Calculated properties

In experiments on unstrained AgAuF4 (I4/mcm), the volume is 15.12 Å³/atom (diffraction). At the vdW-DF-cx level, tetragonal silver tetrafluoroaurate (I4/mcm, no. 140) (-1% isotropic strain within the (001) plane) shows a cell volume per atom of 14.6 A^3/atom.